DFT results

## LiSrAlN2 (P21/c)
PBEsol ΔSCF, scaled to measurement results
predicted lowest Ce³⁺ 4f → 5d excitation energy: 2.06 eV